DFT (r2SCAN) gives S substituting for Al at the Σ3 (112)[1-10] symmetric tilt grain boundary in L12 Al3Sc (substituting on the most open Al site, one solute atom per 1.64 nm²) (remark: not checked against measurements) an E_seg vs. substitutional solute in bulk Al₃Sc (E_seg < 0: segregation favored) of -0.70 eV.

harmonic transition-state theory on r2SCAN+rVV10//rev-vdW-DF2 predicts that the loss of one H atom from adsorbed PH₂ to the Ru(0001) surface, leaving PH* and H* (remark: the same calculation in rev-vdW-DF2 missed its lab check on barriers; the saddle is mainly another motion than the bond's breaking) has a log₁₀ of the forward rate constant kf (s⁻¹) at 200 °C of 9.2, a log₁₀ of the forward rate constant kf (s⁻¹) at 300 °C of 9.8, a log₁₀ of the forward rate constant kf (s⁻¹) at 400 °C of 10.2 and a log10 of the reverse rate coefficient in s⁻¹ per surface site at 300 °C, for unit coverages of the reacting species of 3.9.

DFT (r2SCAN) gives an O atom (neighbours Ga at 1.78 Å (which has 4 O), Ga at 1.79 Å (4 O); 3.39 Å from the defect) at interstitial H (charge -1; as H on metal; nearest metals Zn at 1.6 Å, Zn at 1.8 Å, In at 2.7 Å, Zn at 3.2 Å and Zn at 3.6 Å) in amorphous InGaZnO4 (cooled at 270 K/ps) (remark: not checked against measurements; a learned potential made the glass; the structure isn't a minimum in HSE06; usually not the lowest form at this charge; without the cell's charged background, about 0.2 eV higher per unit of positive charge; with the core hole its sign may differ) an initial-state contribution to the O 1s binding energy shift from the average over O atoms in the defect-free film of -0.90 eV and an initial-state chemical shift of the O 1s XPS binding energy from the same atom's defect-free value of -0.97 eV.

rev-vdW-DF2//r2SCAN+rVV10 gives the reaction 1/2 F2(g) → F(surface) on initially bare Si(100), with buckled dimers (p(2×2)), after adsorbing 16.9 F per nm² (1.18 nm² cell) (remark: r2SCAN+rVV10 missed its lab check on metals; a rebuilt layer, which a real surface needn't reach) a mean energy change of the reaction on going from zero to this coverage of -4.24 eV and a ΔEr averaged over the coverage interval starting at 13.5 nm⁻² and ending at this coverage of -4.09 eV.

scalar-relativistic r2SCAN gives an isolated Zr⁰–Ru⁰ atom pair (lowest electronic state identified) an energy difference ΔE between the second-lowest and lowest electronic configurations found at a separation of 0.7 Å of 0.11 eV, an energy difference ΔE between the second-lowest and lowest electronic configurations found at a separation of 0.8 Å of 0.49 eV, an energy difference ΔE between the second-lowest and lowest electronic configurations found at a separation of 0.9 Å of 0.96 eV, an energy difference ΔE between the second-lowest and lowest electronic configurations found at a separation of 1 Å of 0.97 eV, an energy difference ΔE between the second-lowest and lowest electronic configurations found at a separation of 1.1 Å of 0.84 eV and an energy difference ΔE between the second-lowest and lowest electronic configurations found at a separation of 1.2 Å of 0.70 eV.

rev-vdW-DF2 predicts that platinum tribromide (space group #148) has a volume of 28 Å³ per atom. Measurements on it find a volume of 27.06 Å³/atom (diffraction).

rev-vdW-DF2 gives Ti(CH2)(CH3)Cp2 adsorbed on N/Ti-terminated TiN(100) a net adsorbate charge (Bader partitioning of the electron density) of -0.58 e, a ΔΦ (after minus before adsorption) at one adsorbate per 1.34 nm² of 0.09 eV and a highest adsorbate normal-mode frequency (harmonic approximation) of 3168 cm^-1.

RPBE//rev-vdW-DF2 predicts that dissociation of adsorbed SiHBr₃ into SiHBr₂* and Br* on Si-terminated TaSi₂(101̄2) (remark: not checked against measurements) has a surface reaction energy ΔE, each adsorbate in its own cell of -0.76 eV.

DFT (r2SCAN) predicts that the basal 30° Shockley partial in AlN (space group P63mc) (Burgers vector 1/3⟨1-100⟩, line along ⟨11-20⟩, glide plane (0001), core structure: Al core: glide set, with its core atoms paired along the line; N core: glide set, unreconstructed, dipole array with cores 14 Å apart) (remark: not checked against measurements; the cell has little or no gap, so it may not be converged) has a minimum bond angle at the Al core of 88 ° and a maximum bond angle at the Al core of 126 °.

scalar-relativistic r2SCAN gives an isolated Zn⁰–Lu⁰ atom pair (spin-polarized (unrestricted), lowest state found) a ⟨S^2⟩ at 2.4 Å separation of 0.96, a ⟨S^2⟩ at 2.6 Å separation of 0.93 and a ⟨S^2⟩ at 2.8 Å separation of 0.92.

ωB97M-V//ωB97X-D3(BJ) gives gas-phase elimination of an atomic oxygen anion from MoOCl₃⁻ to leave MoCl₃ (remark: not checked against measurements; unsure, as CCSD(T) disagrees) a dissociation energy (T = 0 K) of 7.58 eV.

r2SCAN-D4/SMD//B3LYP-D4 gives the aqueous cleavage of the B-N bond of B(OH)2-NHBH2 (a cluster model of boron nitride) by water (helped by H3PO4) (3 further explicit waters, etchant at 1 mol/L, an alternative to the lowest path found, associative path) (remark: this method missed its lab check) a free energy of activation ΔG_act (25 °C, max. rise from reactants or any prior minimum) of 73.4 kJ/mol.

harmonic transition-state theory on RPBE//rev-vdW-DF2 gives cyclo[CH(SiH₃)CHCHCHCH](ads) → cyclo[CH(SiH₂)CHCHCHCH](ads) + H(ads) over Si-terminated CoSi₂ (111) (remark: DFT didn't follow the whole path; the reactant is unbound in this method, so this means little) a log₁₀ of the forward rate constant kf (s⁻¹) at 200 °C of 5.6, a log₁₀ of the forward rate constant kf (s⁻¹) at 300 °C of 6.9 and a log₁₀ of the forward rate constant kf (s⁻¹) at 400 °C of 7.8.

LAK on r2SCAN geometries predicts that an O atom (bonded to 2 In and 2 Ga; 3.65 Å from the defect) at interstitial H (charge +1; as a hydroxyl; nearest metals In at 2.7 Å, In at 2.7 Å, In at 2.7 Å, Ga at 3.0 Å and In at 3.3 Å) in amorphous oxide of In and Ga in the atomic ratio 1:1 (remark: such values missed their lab check; a learned potential made the glass) has a ¹⁷O quadrupole coupling constant (C_Q) of -2.10 MHz.

HSE06 ΔSCF gives an N atom (bonded to 3 Si at 1.68 to 1.72 Å; 3.7 Å into the amorphous Si2N2O from the interface) in a stack of Si2N2O on Si(001) (remark: atoms' shifts narrowly missed their lab check; one small model of the interface) a N 1s chemical shift from the average binding energy in the bulk-like region of the amorphous Si₂N₂O of -0.60 eV.

scalar-relativistic r2SCAN predicts that an isolated Zn⁰–Pt⁰ atom pair (spin-polarized (unrestricted), lowest state found) (remark: spin-contaminated, so the true ground state's may differ) has a net unpaired electron count at an internuclear distance of 2.2 Å of 0.00.